Computed values

According to EAM (force field), Fe3Co2Al3 (R3m, No. 160) (at 6 GPa) has a volume per atom of 12.2 Å3/atom.
At the r2SCAN+rVV10 level, NbMoTe4 (P-3m1) (+2% biaxial strain in the (0001) plane, other dimensions held) shows a mean nearest-neighbour distance of 2.780 Å, a shortest Te–X distance (X in the first shell) of 2.755 Å and a longest center-to-vertex distance in the Te coordination polyhedron of 2.805 Å.
At the DFT (PBEsol) level, L21 NbCo2Al (spin-parallel state) shows a volume per atom of 12.8 Å3/atom.
At the DFT (PBEsol) level, trimanganese silicide (Pm-3n, No. 223) (at 8 GPa) shows a cell length a of 4.354 Å, a density of 7.761 g cm⁻³, a mean nearest-neighbour distance of 2.241 Å, a shortest Mn–X distance (X in the first shell) of 2.177 Å, a longest center-to-vertex distance in the Mn coordination polyhedron of 2.666 Å and a volume change of -2.747 %. In the lab, Mn3Si (β) at ambient pressure shows a density of 6.6 g/cm³ (high-temperature form).
At the SG4 level, RuNiAu5Al (Pmm2, No. 25) shows a computed band gap of 0.00 eV.
According to SCAN, anti-CdI2-type tantalum hemicarbide has a density of states N(E) averaged over approximately E_F ± 0.2 eV of 0.233 states/eV per atom.
At the SCAN level, rock-salt cadmium telluride (ε_[001] = +0.8%, uniaxial) shows a density of states N(E) averaged over approximately E_F ± 0.2 eV of 0.436 states/eV per atom and an average electron speed at the Fermi level of 5.312 10⁵ m/s.
At the HISS level, α-lead monoxide (P4/nmm, No. 129) shows a computed minimum direct band gap of 3.715 eV and a reciprocal of the direction-averaged inverse hole effective mass of 2.462 m₀. Experimentally, it has a smallest direct gap of 2.84 eV (300 K, optical absorption).
According to DFT-LDA, Cs2SnBrCl3I2 (Aem2, No. 39) (remark: doubtful: it includes the strain energy of another functional's geometry) has an E − E(Fmm2 ordering) of 8.531 meV atom⁻¹.
According to r2SCAN meta-GGA, Cu2CdGeS2Te2 (Fmm2) (-0.75% uniaxial strain along [001]) has a strain-induced change in total energy of 0.155 meV atom⁻¹ and a uniaxial stress σ (positive in tension) of -0.291 GPa.
At the MACE-MPA-0 (machine-learned potential) level, La4Al2O (I4/mmm) (remark: without LO-TO splitting) shows a highest Γ-point phonon frequency of 290 cm⁻¹.
According to HSE06 hybrid DFT, CaRh3Sn2 (P6/mmm, No. 191) has a lowest zone-centre optic mode frequency (negative when imaginary) of -68.35 cm⁻¹.
At the r2SCAN meta-GGA level, copper zinc silicon selenide (Pmn2_1, No. 31) shows a median photon energy of the optical transitions of 5.097 eV.
According to r2SCAN meta-GGA, Ag2TcF6 (P-3m1) has a volume per atom of 12.8 Å3/atom.
According to HSE06 hybrid DFT, C13H11Br2N2Sb (Cm) (+1.6% biaxial strain in the (001) plane, other dimensions held) has a computed minimum direct band gap of 3.002 eV, a strain-induced change in total energy of 0.195 meV atom⁻¹ and a mean biaxial stress (tension positive) of 0.148 GPa.
At the r2SCAN meta-GGA level, LuPdAl (Pnma, No. 62) (ε_[001] = +3%, uniaxial) shows a volume per atom of 19.0 Å3/atom.
At the DFT (PBEsol) level, RuPd4NiSi3 (Amm2, No. 38) shows a cell length a of 3.625 Å, a lattice parameter b of 10.66 Å, a cell parameter along the c axis of 6.198 Å, a density of 9.288 g cm⁻³ and a mean nearest-neighbour distance of 2.360 Å.
At the PET-MAD-S 1.6 (machine-learned potential) level, TiNbZn4 (F-43m, No. 216) (remark: without LO-TO splitting) shows a highest Γ-point phonon frequency of 326 cm⁻¹.
At the WC level, Pd2CuIn (P4/mmm, No. 123) (+1% isotropic strain within the (110) plane) (remark: doubtful) shows an average electron speed at the Fermi level of 5.805 10⁵ m/s.
At the PBE0 level, In2VF6 (C2/m, No. 12) (antiferromagnetic order between adjacent (001) planes) shows a total magnetic moment per atom of 0.00 Bohr magnetons per atom.
According to HSE06+D3(BJ), sulphur (P2_1/c, No. 14) (-3.6% isotropic strain within the (100) plane) has a computed band gap of 3.25 eV. In experiments on unstrained S (Fddd), the band gap is 2.65 eV (298 K).
At the SevenNet-l3i5 (machine-learned potential) level, Co3Pt8 (C2/m, No. 12) (remark: without LO-TO splitting) shows a highest Γ-point phonon frequency of 223 cm⁻¹.
At the HSE06 hybrid DFT level, ordered K2CuAs0.5Sb0.5 (Amm2, No. 38) (under uniaxial strain of -3% in the [100] direction, other dimensions fixed) shows a computed band gap of 1.82 eV.
At the MACE-MPA-0 (machine-learned potential) level, Nb6AlSnC2 (Fm-3m, No. 225) (remark: without LO-TO splitting) shows a highest Γ-point phonon frequency of 503 cm⁻¹.